{"formula": "CoPt2Cu", "sg": "P-6m2", "xc": "PET-OMat-S (machine-learned potential)", "volume [Å³ per atom]": 13.8}
{"formula": "MgAg2Cd", "sg": "Fm-3m", "xc": "DFT-PBE", "volume [Å³ per atom]": 18.9, "experimental value": "volume 18.29 Å³/atom (diffraction)"}
{"formula": "Cd2SeTe", "sg": "P3m1", "case": "+0.75% biaxial strain in the (0001) plane", "xc": "SevenNet-l3i5 (machine-learned potential)", "volume [Å³ per atom]": 33.5}
{"formula": "tantala", "sg": "Cmmm", "case": "+0.8% uniaxial strain along [010]", "xc": "DFT-PBEsol", "volume [Å³ per atom]": 13.9, "experimental value": "unstrained Ta2O5 (Pmmm): volume 12.73 Å³/atom (diffraction)"}
{"formula": "Na5VO4", "sg": "Pmmn", "xc": "PBE+U", "volume [Å³ per atom]": 15.0}
{"formula": "cubic fluorite tin dioxide", "xc": "DFT-PBE", "volume [Å³ per atom]": 11.4, "experimental value": "SnO2 (P42/mnm): volume 11.92 Å³/atom (diffraction)"}
{"formula": "MgZnTe2", "sg": "P-4m2", "xc": "PET-MAD-S 1.6 (machine-learned potential)", "volume [Å³ per atom]": 31.0}
{"formula": "NbCo2Ni", "sg": "P4/mmm", "xc": "r2SCAN+rVV10", "volume [Å³ per atom]": 11.9}
{"formula": "Ga2NP", "sg": "P3m1", "xc": "DFT-PBEsol", "volume [Å³ per atom]": 15.5}
{"formula": "NiAs-type molybdenum mononitride", "sg": "P63/mmc", "xc": "DFT-PBE", "volume [Å³ per atom]": 10.0, "experimental value": "MoN (P63mc): volume 10.01 Å³/atom (diffraction)"}
{"formula": "LiH2N", "sg": "P42/ncm", "xc": "vdW-DF-C09", "volume [Å³ per atom]": 7.1, "experimental value": "LiH2N (I-4): volume 8.13 Å³/atom (diffraction)"}
{"formula": "copper disulfide", "sg": "Pnnm", "case": "+1% uniaxial strain along [100]", "xc": "DFT-PBE", "volume [Å³ per atom]": 16.8, "experimental value": "unstrained CuS2 (P21): volume 15.46 Å³/atom (293 K, diffraction)"}
{"formula": "HFeO2", "sg": "Cmcm", "case": "started as C2/m", "xc": "DFT-PBE", "volume [Å³ per atom]": 8.8, "experimental value": "volume 9.26 Å³/atom (diffraction)"}
{"formula": "VOTe", "sg": "Pmn21", "xc": "DFT-PBEsol", "volume [Å³ per atom]": 18.6}
{"formula": "titanium aluminide", "sg": "R-3m", "xc": "EAM (force field)", "volume [Å³ per atom]": 17.5}
{"formula": "BaLaBi2Sb2", "sg": "Cm", "xc": "PET-OMAD-S (machine-learned potential)", "volume [Å³ per atom]": 33.8}